Simulation summary

As measured, BaAg2GeS4 (I-42m) has a band gap of 2.02 eV (powder, UV-Vis-NIR diffuse reflectance). According to hybrid DFT (HSE06), BaAg2GeS4 (I-42m) has a theoretical band gap of 1.65 eV.

At the hybrid DFT (HSE06) level, Br₆CrTi (P3̄1c) shows a theoretical band gap of 2.09 eV.

According to hybrid DFT (HSE06), Bi₂Sn₂Te₅ (P3̄m1) has a theoretical band gap of 0.70 eV.

At the DD-RSH-CAM with spin-orbit coupling level, inverse spinel magnesium orthostannate (Imma) shows a theoretical band gap of 6.21 eV.

According to hybrid DFT (HSE06), Mn₄O₈Sr (P2₁/c) has a theoretical band gap of 2.52 eV.

Experimentally, LiGaSe2 (I-42d) has a band gap of 3.3 eV (powder, diffuse reflectance). According to hybrid DFT (HSE06), chalcopyrite lithium gallium selenide has a theoretical band gap of 3.17 eV.

In experiments on Rh2O3 (I, R-3c), the band gap is 1.4 eV. At the G0W0 with spin-orbit coupling level, rhodium(III) oxide(II) shows a theoretical band gap of 1.48 eV.

At the hybrid DFT (HSE06) level, La2ScGaO6 (P21/c) shows a theoretical band gap of 6.15 eV.